DFT results

crystal, symmetry, system, functional, remark, calculated electronic band gap [eV], experimental value
WS2, P63/mmc, on the lattice of WSe2, HSE06, -, 1.12, "WS2 (P63/mmc): band gap = 1.3 eV (single crystal, p-type)"
PbSnI4, R-3m, -, rev-vdW-DF2, -, 1.87, -
SnWO₅, Pmn2₁, uniaxially strained by -3.6% along [001], PBE0@PBE, -, 3.13, -
NbCrCN, P3m1, "+3% biaxial strain in the (11-20) plane, other dimensions held", WC, -, 0.00, -
YScAlN3, I4mm, -, PBE, -, 0.45, -
ferroelectric LiTaO3, R3c, "+2.4% biaxial strain in the (0001) plane, other dimensions held", PBEsol0, -, 5.91, unstrained LiTaO3 (R3c): band gap = 4.7 eV
ordered Al₀.₇₅In₀.₂₅P, P-43m, -, PBE+D3, -, 1.81, -
Cr₂AlVSe₆, R3, at the lattice parameters of Cr₂AlNbSe₆, PBE, -, 0.00, -
KBiO₂, R-3m, -, r2SCAN, -, 1.20, -
BaZrAl₈, C2/m, uniaxially strained by +3.6% along [010], LAK, -, 0.00, -
stishovite (SiO₂), P4₂/mnm, -, LDA, -, 5.05, "optical gap = 8.75 eV (single crystal, 290 K, optical absorption threshold)"
ordered InTe₀.₅Se₀.₅, R3m, -, PBE+D3(BJ), doubtful: the gap is so narrow that the bands may be crossed or inverted, 0.07, -
ordered W₀.₆Mo₀.₄Si₂, C2/m, uniaxially strained by +1% along [001], vdW-DF-C09, -, 0.00, -
Cu₂InAlO₄, P-3m1, -, HSE06, -, 1.97, -
SnO₂, I4₁/amd, at the lattice parameters of TiO₂, TASK, -, 4.94, "unstrained SnO2 (rutile, P42/mnm): band gap = 3.8 eV (powder, UV-vis-NIR diffuse reflectance)"
MgMn₂O₄, I4₁/a, -, r2SCAN0, not the ground state, 3.64, -